{"formula": "ordered Hf₀.₂₅Zr₀.₇₅N", "sg": "R-3m", "xc": "Ziman's formula (on r²SCAN's electron-phonon coupling, with PBEsol's spin-orbit correction)", "temperature coefficient of the phonon-limited resistivity at 300 K [% per K]": 0.417}
{"formula": "Ta₆CN", "sg": "P-31c", "xc": "r2SCAN", "volume [A^3/atom]": 14.9}
{"formula": "CaPtGa4", "sg": "Cmcm", "xc": "r2SCAN", "root mean square Fermi velocity [10⁵ m/s]": 7.97, "ω_p,a [eV]": 5.96, "b-axis plasma frequency [eV]": 4.20, "c-axis plasma frequency [eV]": 4.96}
{"formula": "GeP2Se6", "sg": "R3", "xc": "r²SCAN+rVV10", "volume [A^3/atom]": 24.8}
{"formula": "GaVO₄ (112)", "sg": "Cmcm", "xc": "r2SCAN", "E_surf [J m-2]": 0.58}
{"formula": "chalcopyrite MgSiAs2", "sg": "I-42d", "case": "temperature: 300, mass of: Mg, mass: 112.4", "xc": "Boltzmann equation in r²SCAN+rVV10, with Mg's mass set to 112.4", "coherence fraction κ_C/(κ_P + κ_C) at 300 K from r2SCAN BTE calculations with one element's mass modified [%]": 1.06, "4-phonon to total scattering rate ratio τ_4ph⁻¹/τ_tot⁻¹ for heat-carrying modes with one element's mass rescaled (phonon BTE, r2SCAN, 300 K) [%]": 8.9, "mean free path above which phonons carry half of the heat at 300 K (Boltzmann transport equation, r²SCAN, altered mass for one element) [nm]": 230.6, "κ_ph,a (300 K, r2SCAN BTE, modified mass for one atomic species) [W m-1 K-1]": 10.40, "κ_L along b at 300 K (r2SCAN, phonon BTE, modified mass for one element) [W m-1 K-1]": 10.40, "phonon thermal conductivity in the c direction at 300 K from the BTE with r2SCAN force constants and one element assigned a different mass [W m-1 K-1]": 9.25}
{"formula": "AgBe2GaS4", "sg": "I-42m", "case": "(110) surface", "xc": "r2SCAN", "E_surf [J m-2]": 0.49}
{"formula": "orthorhombic LaTaO₄", "xc": "G0W0@r²SCAN (with r²SCAN's spin-orbit coupling added)", "calculated lowest direct energy gap at the G0W0 level including spin–orbit interaction [eV]": 5.60, "calculated G₀W₀+SOC gap difference E_g(direct) − E_g(fundamental) [eV]": 0.18}
{"formula": "Ra₃Sc₂O₅I₂", "sg": "I4/mmm", "xc": "HSE06, with r²SCAN's spin-orbit correction", "calculated band gap energy E_g of the photodiode material [eV]": 4.31}
{"formula": "ErRh2Si2", "sg": "I4/mmm", "xc": "r2SCAN", "compression modulus [GPa]": 171}
{"formula": "ordered CdSiAs₁.₅P₀.₅", "sg": "C2", "xc": "Boltzmann equation in the hybrid HSE06", "relative weight of the Wigner coherence term in κ_lat at 300 K (BTE with the HSE06 hybrid functional) [%]": 0.64, "ratio of maximum to minimum directional lattice thermal conductivity at 300 K from the Boltzmann transport equation with HSE06": 1.19, "HSE06 Boltzmann-transport lattice thermal conductivity κ_l along the poorest-conducting direction at 300 K [W m-1 K-1]": 8.41, "mean ratio of phonon linewidth to phonon frequency at 300 K from the Boltzmann equation with HSE06 force constants [%]": 0.92, "Tr(κ_ph)/3 at 300 K at the HSE06 level [W m-1 K-1]": 9.19}
{"formula": "SrGd₂Se₄", "sg": "I-42d", "xc": "HSE06", "remark": "without scattering by spins", "aa component of the lattice thermal conductivity tensor at 300 K (phonon Boltzmann equation, DFT-HSE06) [W m-1 K-1]": 0.89, "lattice thermal conductivity along the b axis at 300 K from the Boltzmann transport equation with HSE06 [W m-1 K-1]": 0.89, "lattice thermal conductivity along the c axis at 300 K (BTE, HSE06) [W m-1 K-1]": 0.82, "average isotopically pure lattice thermal conductivity at 300 K (BTE, HSE06) [W m-1 K-1]": 0.87, "BTE-calculated κ_latt in the direction of easiest heat flow at 300 K (DFT-HSE06) [W m-1 K-1]": 0.89}
{"formula": "KCuTiSe3", "sg": "P21/m", "xc": "r2SCAN", "ΔE_f [eV atom⁻¹]": -1.16}
{"formula": "thorite (ThSiO₄)", "xc": "r²SCAN+rVV10", "volume [A^3/atom]": 13.4, "lab value": "volume = 13.45 Å³/atom (diffraction)"}
{"formula": "Mg8Mn3O11", "sg": "R-3m", "xc": "Boltzmann equation in r²SCAN+U", "remark": "without scattering by spins", "κ_lat anisotropy ratio (max/min) at 300 K from BTE calculations using r2SCAN with a Hubbard U correction": 1.61, "minimum over directions of the lattice thermal conductivity κ_l at 300 K from Boltzmann transport using r2SCAN with a Hubbard U correction [W m-1 K-1]": 8.77, "isotropically averaged lattice contribution to the thermal conductivity at 300 K (DFT+U, r2SCAN functional) [W m-1 K-1]": 12.34}
{"formula": "YSb(PO₄)₂", "sg": "I-4m2", "xc": "HSE06", "calculated direct band gap [eV]": 5.22, "calculated E_g^SOC [eV]": 4.98, "density [g/cm^3]": 4.53, "energy relative to competing phases [meV/atom]": 72}
{"formula": "Rb₂SnP₂", "sg": "Ibam", "xc": "Boltzmann equation in r²SCAN+rVV10", "off-diagonal share of the lattice thermal conductivity at 300 K from r2SCAN Boltzmann transport [%]": 11.37, "κ_L anisotropy (max/min) at 300 K from the r²SCAN phonon BTE": 2.82, "lowest principal lattice thermal conductivity at 300 K from the phonon Boltzmann equation with r2SCAN force constants [W m-1 K-1]": 0.59, "mean relative phonon linewidth at 300 K (BTE, r2SCAN) [%]": 3.88, "BTE-calculated mean phonon thermal conductivity κ_ph at 300 K using the r²SCAN functional [W m-1 K-1]": 1.03}
{"formula": "Nd₂PbO", "sg": "P4/nmm", "xc": "HSE06", "remark": "4f moments left out", "magnetic moment per atom [μB per atom]": 0.00}
{"formula": "In3GaSb4", "sg": "I-42m", "xc": "HSE06+D3", "calculated direct band gap [eV]": 0.67, "calculated E_g^SOC [eV]": 0.42, "density [g/cm^3]": 5.88, "energy relative to competing phases [meV/atom]": 6}
{"formula": "CdAu2O4", "sg": "I41/amd", "xc": "r²SCAN+U", "magnetic moment per atom [μB per atom]": 0.00}
{"formula": "antifluorite Mg2Ge", "sg": "Fm-3m", "xc": "r2SCAN", "largest eigenvalue of κ_lat (r2SCAN, phonon BTE, T = 300 K) [W m-1 K-1]": 10.12}
{"formula": "Cu₂GeSeS₂", "sg": "Imm2", "xc": "HSE06", "calculated energy gap [eV]": 0.72}
{"formula": "Ta₃C₂", "sg": "R-3m", "xc": "r²SCAN, from the Fermi surface", "⟨ω_p⟩ [eV]": 5.28}
{"formula": "Mn₃Ru", "sg": "Fm-3m", "xc": "r2SCAN", "maximum local magnetic moment [μ_B]": 3.73, "net magnetization [T]": 0.88, "magnitude of the spin polarization at the Fermi level [%]": 13, "E(lowest non-FM order) − E(FM) [meV per magnetic atom]": -324}